Calculated properties

OsTe2Br12 [C2/m, monoclinic] was studied in r²SCAN+rVV10, where its largest spin moment on one atom equals 1.333 μB.
Within DFT-HSE06, RbFeF6 [R-3m, rhombohedral] (uud spin arrangement) is found to have a largest spin moment on one atom of 2.758 μB and an energy relative to the parallel start of -0.364 meV per Fe atom.
Within PBEsol+SOC, Na2MnSnSe4 [I-4, tetragonal] is found to have a largest spin moment on one atom of 4.104 μB and a largest orbital moment on one atom, in size of 0.018 μB.
Within DFT-r2SCAN, ZnCoO2 [Pmmm, orthorhombic] is found to have a largest spin moment on one atom of 2.545 μB.
Within DFT-r2SCAN, AgNiI4 [C2] is found to have a largest spin moment on one atom of 1.383 μB.
Measurements on unstrained VAu4 (I4/m) find an ordered moment of 1 μB (for V, pulsed-field magnetization). VAu4 [C2/m, monoclinic] (shear strain of +1.2% between the [010] and [100] directions) was studied in DFT-PBEsol (remark: doubtful: the result may have an error that comes from the set-up or the analysis), where its largest spin moment on one atom equals 2.017 μB.
FeGaI6 [Cm, monoclinic] was studied in DFT-r2SCAN, where its largest spin moment on one atom equals 3.643 μB.
MnAl2TiO6 [R3, rhombohedral] (+1% biaxial (0001) strain at constant perpendicular cell length) was studied in r²SCAN+rVV10 (remark: not the ground state), where its largest spin moment on one atom equals 4.233 μB, its energy relative to the unstrained cell equals 3.387 meV/atom and its mean in-plane stress, positive in tension equals 5.637 GPa.
A 2D sheet of copper(II) chloride (CuCl2) was studied in DFT-PBEsol, where its largest spin moment on one atom equals 0.467 μB.
Cs2NiBr5 [P4/mmm, tetragonal] was studied in WC, where its largest spin moment on one atom equals 0.394 μB.
Experimentally, unstrained K2ReCl6 (Fm-3m) has an ordered moment of 2.6 μB (for Re, neutron diffraction). antifluorite K2ReCl6 [Fm-3m] (+3% uniaxial strain along [001], other dimensions held) was studied in DFT-HSE06 (remark: not the ground state), where its largest spin moment on one atom equals 2.615 μB, its energy relative to the unstrained cell equals 1.069 meV/atom and its uniaxial stress, positive in tension equals 0.527 GPa.
CoFeBi2O8 [Cmmm, orthorhombic] was studied in DFT-HSE06, where its largest spin moment on one atom equals 2.487 μB.
Ag2CoSnS4 [I-42m] was studied in DFT-HSE06, where its largest spin moment on one atom equals 2.534 μB.
EuAgTeF [P4/nmm, tetragonal] was studied in DFT-HSE06, where its largest spin moment on one atom equals 6.886 μB.
Within N12-SX, NaAgMnTe2 [Cm, monoclinic] is found to have a largest spin moment on one atom of 4.269 μB.
Within DFT-HSE06, Hf3VO8 [R-3m, rhombohedral] is found to have a largest spin moment on one atom of 1.185 μB.
Measurements on unstrained Rb2FeF5 (Pnma) find an ordered moment of 3.5 μB (for Fe, extrapolated to 0 K). Within DFT-r2SCAN, Rb2FeF5 [P4/mmm, tetragonal] (ε_[001] = -3%, uniaxial) is found to have a largest spin moment on one atom of 4.213 μB, an energy relative to the unstrained cell of 5.826 meV/atom and a uniaxial stress, positive in tension of -3.227 GPa.
Within HSE06+D3(BJ), C6H15Cl3CuN2O [Pna21, orthorhombic] is found to have a largest spin moment on one atom of 0.696 μB.
MnNiV2O7 [C2] (-1.5% uniaxial strain along [001]) was studied in DFT-r2SCAN (remark: not the ground state), where its largest spin moment on one atom equals 4.152 μB, its energy relative to the unstrained cell equals 0.984 meV/atom and its uniaxial stress, positive in tension equals -1.745 GPa.
Eu2SnSeTe2 [Immm, orthorhombic] was studied in DFT-r2SCAN, where its largest spin moment on one atom equals 6.541 μB.
Within DFT-r2SCAN, Sr3CoVO6 [R-3c] is found to have a largest spin moment on one atom of 2.360 μB.
Fe6PtPdNi2 [P4mm] (-1.5% biaxial strain in the (001) plane) was studied in HISS, where its largest spin moment on one atom equals 3.386 μB.
LaMn2SiN [Cmcm, orthorhombic] was studied in MS1, where its largest spin moment on one atom equals 3.285 μB.
Li2InNiF8 [Cmmm] was studied in DFT-r2SCAN, where its largest spin moment on one atom equals 0.905 μB.
Within DFT-PBEsol, NbMnPt4Al2 [P4/mmm, tetragonal] (same cell size and shape as CrMnPt4Al2) is found to have a largest spin moment on one atom of 3.481 μB.
Within DFT-PBEsol, Co2Pt [Cmcm, orthorhombic] (↑↓↑↓ spin order) is found to have a largest spin moment on one atom of 1.146 μB, an energy relative to the parallel start of 279.2 meV per Co atom and a density of states within about 0.4 eV of the Fermi level of 2.169 states/eV per atom.
TlFeCl6 [R-3, rhombohedral] (120° spin spiral) was studied in BLYP, where its largest spin moment on one atom equals 3.707 μB and its energy relative to the parallel start equals -20.33 meV per Fe atom.
Within rMS-RPBEl, ZnMn2TiO6 [R3, rhombohedral] (+1.5% biaxial (0001) strain at constant perpendicular cell length) is found to have a largest spin moment on one atom of 4.424 μB.
Cs2NaMnH6 [P-3m1, trigonal] (+3% biaxial (0001) strain at constant perpendicular cell length) was studied in AM05, where its largest spin moment on one atom equals 1.598 μB, its energy relative to the unstrained cell equals 3.101 meV/atom and its mean in-plane stress, positive in tension equals 0.806 GPa.
Within DFT-HSE06, ZnNi2Br6 [P-31m, trigonal] (same cell size and shape as CdNi2Br6) is found to have a largest spin moment on one atom of 1.643 μB.
AgSnZnMnSe4 [C2] (spins up-up-down) was studied in DFT-HSE06, where its largest spin moment on one atom equals 4.247 μB.
CoGaGe [P4/nmm, tetragonal] (-2.4% biaxial strain parallel to (001)) was studied in DFT (LDA) (remark: doubtful: the smearing may have much effect on the result), where its largest spin moment on one atom equals 0.000 μB.